Computed values

1. O$_4$SiZr in I$\bar{4}$m2, (001)-plane biaxial strain: -2.4%: rigid-ion Morse (force field) (remark: doubtful: it relaxed to a cell whose proportions differ from the given one's by over 8%; without LO-TO splitting) ω$_{max}$(Γ) 1078 cm-1; vs experimental value: unstrained O4SiZr (zircon, tetragonal, I41/amd): highest zone-centre phonon = 1008 cm⁻¹ (Raman spectroscopy)
2. CoFe$_2$Ni$_4$Pd in Pmmm: GGA-PBEsol longest Ni–X distance (X = first-shell neighbor) 2.564 angstrom
3. FeGa2 in P4/mmm: GGA-PBE (remark: without LO-TO splitting) ω$_{max}$(Γ) 246 cm-1
4. Ti$_7$V in P$\bar{6}$m2: r²SCAN average DOS within approximately ±0.2 eV of the Fermi level 1.109 states/eV per atom
5. Al2TaNbO8 in C2/m: GGA-PBE ρ$_{calc}$ 5.952 g/cm³, nearest-neighbor distance averaged over all atoms 1.959 angstrom, length of lattice vector a 9.210 angstrom, lattice constant b 6.000 angstrom, lattice constant c 4.604 angstrom, lattice parameter β (conventional cell) 91.33 °
6. Al$_2$CuNi$_2$Pt in P4mm: GGA-PBE length of lattice vector a 2.950 angstrom, lattice constant c 8.757 angstrom, ρ$_{calc}$ 9.366 g/cm³, nearest-neighbor distance averaged over all atoms 2.503 angstrom
7. rock-salt CSi: GGA-PBE average DOS within approximately ±0.2 eV of the Fermi level 0.144 states/eV per atom
8. wurtzite InN in P63mc, +3.6% shear strain between [0001] and [1-100]: PET-OMat-S+D3(BJ) (machine-learned potential) (remark: without LO-TO splitting) ω$_{max}$(Γ) 553 cm-1; vs experimental value: InN (F-43m): highest zone-centre phonon = 457 cm⁻¹ (film, Raman scattering)
9. BiClSe in Pnma, pressure: 1.5 GPa: GGA-PBE (remark: without LO-TO splitting) ω$_{max}$(Γ) 231 cm-1
10. MgCdCl4, sheet: GGA-PBEsol valence band maximum below the vacuum level 7.9 eV
11. Ni7Au in P4/mmm, -1.5% biaxial strain in the (001) plane: SevenNet-l3i5 (machine-learned potential) volume per atom 12 Å³ per atom
12. Bi$_3$Se$_4$, sheet: PBEsol+D3(BJ) work function 4.6 eV
13. IK in P6$_3$/mmc, pressure: 2 GPa: PBE+D3(BJ) volume per atom 38 Å³ per atom; vs experimental value: IK (Fm-3m) at ambient pressure: volume = 44.09 Å³/atom (diffraction)
14. HfSi$_4$Ta$_3$ in Pmmm, pressure: 10 GPa: GGA-PBEsol length of lattice vector a 3.548 angstrom, lattice constant b 4.534 angstrom, lattice constant c 7.440 angstrom, ρ$_{calc}$ 11.57 g/cm³, nearest-neighbor distance averaged over all atoms 2.563 angstrom, shortest Hf nearest-neighbour distance 2.591 angstrom
15. low quartz (O$_2$Si), +3% [1$\bar{1}$00] uniaxial strain: CHGNet 0.3.0+D3(BJ) (machine-learned potential) volume per atom 13 Å³ per atom; vs experimental value: unstrained O2Si (P3221): volume = 12.54 Å³/atom (diffraction)
16. BaLa$_3$SSb$_3$ in P$\bar{6}$m2: PET-OMat-S (machine-learned potential) c$_{11}$ 45.49 GPa, c$_{12}$ 55.75 GPa, c$_{13}$ 13.26 GPa, c$_{33}$ 85.51 GPa, c$_{44}$ 14.12 GPa